| Crystal | Space group | Case | Functional | Remark | Result | experiment |
|---|---|---|---|---|---|---|
| WZrS2Te2 | P-6m2 | on the lattice of WReS2Te2 | PBE+D3(BJ) | - | density of states within about 0.2 eV of the Fermi energy 0.684 states/eV per atom | - |
| HgCdSeTe | Pmm2, orthorhombic | - | PBE+D3(BJ) | - | E_f -0.29 eV per atom | - |
| Ga2TeSe | P-6m2, hexagonal | (0001) in-plane biaxial strain of +2.4%, no out-of-plane cell relaxation | DFT (LDA) | - | total energy per atom referenced to zero strain 9.744 meV/atom; ⟨σ∥⟩ (tension positive) 2.375 GPa | - |
| TaHf2 | Fd-3m, cubic | - | DFT (r2SCAN) | - | density of states within about 0.2 eV of the Fermi energy 2.048 states/eV per atom | - |
| sphalerite ZnTe | - | - | AM05 | - | calculated direct band gap 1.289 eV | band gap 2.26 eV (bulk) |
| Zn5S3Se2 | R3m, rhombohedral | uniaxially strained by -2% along [1-100] | DFT-PBE | - | total energy per atom referenced to zero strain 2.425 meV/atom; longitudinal stress in uniaxial tension (+) or compression (−) -1.632 GPa | - |
| Zn5S4Se | I-4m2, tetragonal | - | PBEsol+D3(BJ) | - | volume 19.7 Å^3/atom | - |
| CdGeAs2 | Aem2, orthorhombic | -0.8% isotropic strain within the (100) plane | PET-MAD-S 1.6 (machine-learned potential) | - | volume 25.2 Å^3/atom | - |
| Ca2SnTeO6 | C2/m, monoclinic | +0.5% isotropic strain within the (001) plane | DFT-PBE | - | largest Sn–ligand distance in the first coordination shell 2.135 Å; εzz (z normal to the (001) plane) -0.446 % | - |
| CdInAlO4 | R3m, rhombohedral | - | DFT (r2SCAN) | doubtful: it includes the strain energy of another functional's geometry | E_f -2.15 eV per atom | - |
| Zn5C2Te | P-62m, hexagonal | -3% isotropic strain within the (0001) plane | DFT-PBE | doubtful: the gap is so narrow that the bands may be crossed or inverted | calculated energy band gap 0.06 eV | - |
| WC-type VC | - | +1% isotropic strain within the (0001) plane | DFT-PBEsol | - | a 2.834 Å; lattice parameter c 2.641 Å; volumetric mass density 5.693 g/cm³; ⟨dNN⟩ 2.102 Å; min. C–1NN distance 2.102 Å; largest C–ligand distance in the first coordination shell 2.102 Å | unstrained VC (cubic, Fm-3m): density 5.71 g/cm³ |
| Ni3Sn2Sb2 | C2/m, monoclinic | - | DFT-PBE | - | density of states within about 0.2 eV of the Fermi energy 0.401 states/eV per atom | - |
| SrCd3F8 | Pm-3m, cubic | P = 6 GPa | DFT-PBEsol | - | a 5.393 Å; volumetric mass density 6.107 g/cm³; ⟨dNN⟩ 2.322 Å; min. F–1NN distance 2.315 Å; largest F–ligand distance in the first coordination shell 2.769 Å; volumetric change -5.186 % | - |
| NaClF2 | R-3m, rhombohedral | - | GW (G₀W₀@PBE) | - | calculated energy band gap 6.95 eV | - |
| SnGe3 | P-6m2, hexagonal | +1% isotropic strain within the (0001) plane | PET-MAD-S 1.6+D3(BJ) (machine-learned potential) | - | total energy per atom referenced to zero strain 1.820 meV/atom; ⟨σ∥⟩ (tension positive) 1.115 GPa | - |
| C5Si7 | P3m1, trigonal | - | TPSS | doubtful: it includes the strain energy of another functional's geometry | E_f 0.04 eV per atom | - |
| In3Al2As4Sb | Cm, monoclinic | - | DFT (r2SCAN) | without LO-TO splitting | highest-frequency Γ mode without LO–TO splitting 348 cm^-1 | - |
| Cd3HgSe3Te | P3m1 | - | Stillinger-Weber (force field) | - | volume 29.1 Å^3/atom | - |
| GaInAl2N4 | P4/mmm, tetragonal | - | DFT-PBE | doubtful: it includes the strain energy of another functional's geometry | E_f -0.36 eV per atom | - |
| EuNi5As3 | Cmcm, orthorhombic | - | PBE+U | - | volume 15.1 Å^3/atom | - |
| rock salt ScN | - | -3% isotropic strain within the (001) plane | DFT-PBE | without LO-TO splitting | highest-frequency Γ mode without LO–TO splitting 387 cm^-1 | ScN (Fm-3m): highest zone-centre phonon 340.7 cm⁻¹ (film, spectroscopic ellipsometry) |
| SnZrGe2Si2N8 | Pm, monoclinic | +3% isotropic strain within the (010) plane | r2SCANh | - | calculated energy band gap 2.44 eV | - |
| Lu2Pb2O7 | C2/m, monoclinic | - | HSE06@PBE | - | calculated energy band gap 2.58 eV | - |
| Pt4Ni4Ge3Sn5 | Pm, monoclinic | - | MACE-MPA-0 (machine-learned potential) | - | volume 18.0 Å^3/atom | - |
| Pt3Pd2Ni3Si4 | Pm, monoclinic | uniaxially strained by +0.5% along [001] | DFT-PBE | - | density of states within about 0.4 eV of the Fermi energy 0.212 states/eV per atom; total energy per atom referenced to zero strain 0.161 meV/atom; longitudinal stress in uniaxial tension (+) or compression (−) 0.778 GPa | - |
| hexagonal LaCl3 | P63/m | -2.4% biaxial strain in the (0001) plane | DFT-PBEsol | - | total energy per atom referenced to zero strain 4.822 meV/atom; ⟨σ∥⟩ (tension positive) -1.163 GPa | - |
| In8TeSSe6 | Cm, monoclinic | - | PBE+D3(BJ) | - | hole eff. mass (directional harmonic avg.) 0.111 mₑ | - |
| MnPtNi2 | Pmmm, orthorhombic | - | DFT-PBEsol | not the ground state | volume 12.1 Å^3/atom | - |
| NaLiO8Cl2 | Amm2, orthorhombic | +1.2% isotropic strain within the (100) plane | HSE03 | - | calculated direct band gap 7.321 eV | - |
| InGaN2 | P3m1, trigonal | - | DFT-PBEsol | without LO-TO splitting | highest-frequency Γ mode without LO–TO splitting 646 cm^-1 | - |
| Ti9Nb | P-6m2 | at 10 GPa | DFT (r2SCAN) | - | volume 16.2 Å^3/atom | - |